* C1 Hf3 Mo1 N3 (Amm2, no. 38): HSE06 atomic volume 11.4 Å^3/atom
* In2AlNSb2 (P3m1): HSE06 atomic volume 25.8 Å^3/atom
* Ag1 Cs2 Cu3 K2 (Pmm2, no. 25): PET-OMAD-S (machine-learned potential) atomic volume 35.1 Å^3/atom
* Cd4MgSTe4 (R3m): r2SCAN atomic volume 32.9 Å^3/atom
* Cd1 Hg2 S4 Zn1 (Cm, no. 8), -1% uniaxial strain along [100]: LDA atomic volume 23.1 Å^3/atom
* Hf2SnVSe8 (P3m1): r²SCAN+rVV10 atomic volume 24.4 Å^3/atom
* dialuminum trisulfide (P3m1, no. 156): rev-vdW-DF2 atomic volume 19.7 Å^3/atom
* Fe1 Si1 Y1 (P4/nmm, no. 129): vdW-DF-cx atomic volume 17.2 Å^3/atom
* scandium sesquiselenide (P2$_{1}$/m, no. 11): PBEsol atomic volume 23.7 Å^3/atom
* TiRh2Al3 (P4/mmm), +0.75% biaxial strain in the (001) plane: PET-OMat-S (machine-learned potential) atomic volume 14.6 Å^3/atom
* La1 Nb1 O6 Pb1 Zn1 (R3, no. 146): r2SCAN atomic volume 13.1 Å^3/atom
* Ba2 S1 Te1 (P4/mmm, no. 123): PET-MAD-S 1.6 (machine-learned potential) atomic volume 38.5 Å^3/atom
* F2 Se2 Sr2 Zn1 (P$\bar{4}$m2, no. 115): mBEEF atomic volume 21.3 Å^3/atom
* Al2 Cu2 Pt1 (Cm, no. 8): r2SCAN atomic volume 13.3 Å^3/atom
* Ca1 Ga1 Nb1 Os1 (F$\bar{4}$3m, no. 216): PBEsol atomic volume 16.6 Å^3/atom
* Au4Pb4Bi3Sb (P-43m): PET-OMAD-S (machine-learned potential) atomic volume 27.7 Å^3/atom
* C4 Nb1 Si2 W1 (P3m1, no. 156): SG4 atomic volume 11.7 Å^3/atom
* Al1 Ga1 P1 Sb1 (Pmm2, no. 25), +3% biaxial strain in the (010) plane: PBEsol (remark: doubtful: it relaxed to a cell whose proportions differ from the given one's by over 8%) atomic volume 25.4 Å^3/atom
* Ca1 Cu2 Si2 Sr1 (P4mm, no. 99): r2SCAN atomic volume 20.5 Å^3/atom
* Cd1 Mg2 O5 Zn2 (Imm2, no. 44): PBEsol atomic volume 12.6 Å^3/atom
* rutile-type ruthenia: GFN1-xTB (tight binding) atomic volume 10.5 Å^3/atom [expt.: volume = 10.45 Å³/atom (diffraction)]
* Be3 S3 Se1 Zn1 (P3m1, no. 156): BLYP+U atomic volume 17.3 Å^3/atom
* tungsten(VI) sulfide (P4/ncc, no. 130): MS0 atomic volume 25.9 Å^3/atom
* Ag2 Mg1 Se4 Sn1 (I$\bar{4}$2m, no. 121), +1% biaxial strain in the (100) plane: SevenNet-l3i5+D3(BJ) (machine-learned potential) atomic volume 27.3 Å^3/atom
* Zn3CdS4 (P63mc): r²SCAN+D3(BJ)-ATM atomic volume 20.7 Å^3/atom
* Ni3 Rh1 (I4/mmm, no. 139): HSE06 (remark: doubtful: the cell isn't fully relaxed) atomic volume 12.2 Å^3/atom
* LiNbO3-type ZnPbO$_{3}$: r2SCAN atomic volume 12.2 Å^3/atom
* InAlSe3 (Cc): PBEsol atomic volume 26.7 Å^3/atom
* HgZn3S2Se2 (Pm), +2% uniaxial strain along [100]: HSE06 atomic volume 23.2 Å^3/atom
* kesterite Cu2ZnSnSe4 (I-4): HISS atomic volume 23.1 Å^3/atom [expt.: Cu2ZnSnSe4 (I-42m): volume = 22.93 Å³/atom (diffraction)]
* wurtzite GaP (P63mc), +0.75% biaxial strain in the (10-10) plane: GFN1-xTB (tight binding) atomic volume 22.8 Å^3/atom [expt.: unstrained GaP (F-43m): volume = 20.24 Å³/atom (diffraction)]
* Li2 Rb2 Se1 Te1 (Imma, no. 74): PBEsol+D3(BJ) atomic volume 26.9 Å^3/atom